r2SCAN+D3(BJ) gives C17H15AsO4 in P1 a formation energy of -0.18 eV/atom.
LAK predicts that V2WAl in P42/mmc has a volume of 14.8 Å³/atom.
GFN1-xTB (tight binding) gives Sn3Si4Ge7 in R3m (R3m order with 29% unlike pairs) a lowest optical phonon at the zone centre (negative if imaginary) of 24.40 cm⁻¹.
GGA-PBEsol gives VRu7 in Fm-3m (on the lattice of VNi7) a bulk modulus of 835 GPa.
r2SCAN+D3(BJ) predicts that Bi3S4 in R-3m (+1.6% biaxial strain in the (0001) plane, other dimensions held) has a mean distance to the nearest neighbour of 2.800 Å, a shortest distance from Bi to its first shell of neighbours of 2.742 Å and a longest distance from Bi to its first shell of neighbours of 2.877 Å.
SevenNet-l3i5 (machine-learned potential) gives CdCs₂Se₃SnTe in Cm a volume of 37.8 Å³/atom.
DFT-LDA gives CoPt₃ in I4/mmm a net magnetic moment of 0.63 μB/atom. In experiments on Co0.25Pt0.75 (Pm-3m), the saturation moment per atom is 0.61 μB.
r2SCAN+SOC predicts that LaPdCuLi in R3m has a volume of 20.1 Å³/atom.
GGA-PBEsol gives CaNiSn in P4/nmm a density of states within about 0.2 eV of the Fermi level of 0.723 states/eV per atom.
r²SCAN gives FeHf₃Ir₂ in P4/mmm (remark: doubtful: the run may have ended in a false, metastable or unconverged electronic or spin state) a net magnetic moment of 0.05 μB/atom.
r²SCAN gives Sn₄Te₅Zn in R3̄m a formation energy of -0.24 eV/atom.
MACE-MPA-0 (machine-learned potential) predicts that Cu2O in P42/mnm has a volume of 11.5 Å³/atom. When Cu2O (Pn-3m) is measured, the volume is 12.96 Å³/atom (diffraction).